Computed values

| Formula | Space group | Case | Method | Remark | Result | measured |
|---|---|---|---|---|---|---|
| cubic perovskite SrFeO$_3$ | - | ferromagnetic (110) planes stacked antiferromagnetically | DFT (PBEsol) | - | ρ$_{calc}$ 5.754 g/cc; average nearest-neighbor distance 2.061 Å | SrFeO3 (perovskite, Pm-3m): density = 5.488 g/cm³ (from unit-cell volume) |
| ZrSnS$_2$Se$_2$ | Pm, monoclinic | - | DFT-LDA | without LO-TO splitting | highest-frequency Γ mode without LO–TO splitting 330 1/cm | - |
| ZnSe | - | - | Stillinger-Weber (force field) | - | isotropic aggregate V$_P$ 4.324 km/s; v$_t$ (polycrystal) 2.261 km/s; elastic-constant Debye temperature T$_D$ 265.7 K | longitudinal speed of sound = 4.37 km/s, transverse speed of sound = 2.46 km/s, Debye temperature = 276 K (calorimetric, T→0 limit from published cryogenic heat capacities) |
| WGeSi | Cmcm, orthorhombic | - | DFT (PBEsol) | doubtful | near-Fermi-level density of states (DOS, window half-width ≈ 0.2 eV) 0.145 states/eV per atom | - |
| Hg$_6$SSe$_5$ | P3m1, trigonal | - | PET-MAD-S 1.6 (machine-learned potential) | without LO-TO splitting | highest-frequency Γ mode without LO–TO splitting 239 1/cm | - |
| PdNi$_3$Ge$_2$Si$_2$ | Pm, monoclinic | (100) plane strained biaxially by +2.4%, remaining dimensions unchanged | PBE+rVV10L | - | near-Fermi-level density of states (DOS, window half-width ≈ 0.2 eV) 0.326 states/eV per atom; mean in-plane stress σ$_∥$ (positive = tensile) 6.876 GPa | - |
| Pt$_5$HgP | P4/mmm, tetragonal | under biaxial strain of +1.2% in the (001) plane | DFT (PBE) | - | length of lattice vector a 4.018 Å; lattice parameter c 7.150 Å; ρ$_{calc}$ 17.37 g/cc; average nearest-neighbor distance 2.567 Å; shortest Pt–X distance (X in the first shell) 2.457 Å; d$_{max}$ from Pt to its first coordination shell 2.950 Å | - |
| BaReSbBi | I4/mmm | - | PW91 | doubtful | near-Fermi-level density of states (DOS, window half-width ≈ 0.2 eV) 0.721 states/eV per atom | - |
| MgO | Fm-3m | at 5 GPa | PET-OMAD-S+D3(BJ) (machine-learned potential) | - | volume 9 Å³ per atom | MgO (Fm-3m) at ambient pressure: volume = 9.34 Å³/atom (diffraction) |
| Mn$_3$Ni$_6$InGa$_2$ | P-3m1, trigonal | under biaxial strain of +2.4% in the (0001) plane | DFT (PBE) | - | magnetic moment per atom 1.0 μB per atom | - |
| Ti$_3$C$_2$ MXene | P6$_3$/mmc, hexagonal | - | DFT (PBEsol) | - | near-Fermi-level density of states (DOS, window half-width ≈ 0.2 eV) 0.349 states/eV per atom | - |
| Pt$_2$Si$_3$ | P6$_3$/mmc, hexagonal | under biaxial strain of +0.8% in the (0001) plane | DFT (PBE) | - | near-Fermi-level density of states (DOS, window half-width ≈ 0.2 eV) 0.312 states/eV per atom; strain energy 2.006 meV atom⁻¹; mean in-plane stress σ$_∥$ (positive = tensile) 2.469 GPa | - |
| ordered Hf$_{0.2}$Ti$_{0.8}$N | I4/m, tetragonal | - | PET-OMat-S (machine-learned potential) | - | volume 10 Å³ per atom | - |
| 4H-Si | - | - | GFN1-xTB (tight binding) | - | volume 22 Å³ per atom | Si (Fd-3m): volume = 20.02 Å³/atom (298 K, diffraction) |
| In$_2$CS | R3m, rhombohedral | under biaxial strain of +1% in the (0001) plane | DFT-LDA | - | strain energy 2.376 meV atom⁻¹; mean in-plane stress σ$_∥$ (positive = tensile) 1.857 GPa | - |
| Hf$_3$TaSi$_8$ | C222, orthorhombic | - | PET-OMat-S (machine-learned potential) | - | Voigt–Reuss–Hill shear modulus 99.69 GPa; E$_{VRH}$ 243.6 GPa; polycrystalline Poisson's ratio ν (Hill average) 0.222; isotropic aggregate V$_P$ 5.820 km/s; v$_t$ (polycrystal) 3.479 km/s; elastic-constant Debye temperature T$_D$ 456.7 K | - |
| YW$_2$VO$_8$ | P2/c, monoclinic | - | PBE+U | - | formation enthalpy -2.6 eV atom⁻¹ | - |
| W2Mo2S5Se3 | Pm | -2.4% uniaxial strain along [100] | PBE+D3(BJ) | - | d$_{max}$ from Mo to its first coordination shell 2.528 Å; mean transverse normal strain 0.442 % | - |
| YScO$_3$ | R-3c, rhombohedral | - | MACE-MPA-0 (machine-learned potential) | without LO-TO splitting | highest-frequency Γ mode without LO–TO splitting 669 1/cm | - |
| Al$_4$In$_7$GaN$_{12}$ | P3m1, trigonal | - | DFT (PBEsol) | - | reciprocal of the direction-averaged inverse hole effective mass 0.213 m₀ | - |
| Mo$_2$HfCN$_2$ | I4/mmm, tetragonal | - | PET-OMat-S (machine-learned potential) | - | formation enthalpy -0.5 eV atom⁻¹ | - |
| InS | - | sheet, +4.5% uniaxial strain along a shortest lattice vector | DFT (PBEsol) | - | lowest Γ-point phonon frequency excluding acoustic modes (imaginary reported as negative) 42.15 1/cm | - |
| ordered Sn$_{0.5}$Ge$_{0.5}$Se$_{0.5}$Te$_{0.5}$ | Pm, monoclinic | - | DFT-LDA | - | theoretical direct gap E$_g$,dir 0.523 eV | - |
| rock-salt LiCl | - | - | GW (G0W0 from PBE) | - | theoretical direct gap E$_g$,dir 9.142 eV | band gap = 9.4 eV (rock salt, mostly low-temperature values) |
| TiReS$_4$ | P-6m2, hexagonal | - | rev-vdW-DF2 | - | ρ$_{calc}$ 5.503 g/cc; average nearest-neighbor distance 2.415 Å; length of lattice vector a 3.280 Å; lattice parameter c 11.73 Å; avg. NN distance at the Ti site (6 neighbors) 2.425 Å | - |
| RuCoAl$_2$ | P4/mmm, tetragonal | - | SevenNet-0 (machine-learned potential) | - | volume 13 Å³ per atom | - |
| ordered Mg$_{0.5}$Zn$_{0.5}$O | R-3m, rhombohedral | under uniaxial strain of -3% in the [0001] direction | DFT (PBEsol) | - | strain energy 7.452 meV atom⁻¹; longitudinal stress in uniaxial tension (+) or compression (−) -8.046 GPa | - |
| ordered Sc$_{0.5}$Al$_{0.5}$N | P4/mmm, tetragonal | under biaxial strain of -0.8% in the (110) plane | HSE03 | - | theoretical electronic band gap 1.6 eV | - |
| Ge$_2$ZrSiN$_4$ | I-4, tetragonal | - | DFT (PBE) | - | near-Fermi-level density of states (DOS, window half-width ≈ 0.2 eV) 0.154 states/eV per atom | - |
| Mg$_4$VN$_4$ | P-43m, cubic | ferromagnetic (110) planes stacked antiferromagnetically | DFT (PBEsol) | - | volume 12 Å³ per atom | - |
| AuCdPb$_8$ | C222, orthorhombic | - | DFT (PBEsol) | - | ρ$_{calc}$ 11.30 g/cc; average nearest-neighbor distance 2.958 Å; length of lattice vector a 6.933 Å; b-axis lattice constant 11.98 Å; lattice parameter c 6.961 Å; avg. NN distance at the Pb site (4 neighbors) 3.113 Å | - |
| PbGeCTe | - | sheet, -2% biaxial strain in its plane | DFT (PBE) | doubtful | E$_{vac}$ − E$_F$ 3.0 eV | - |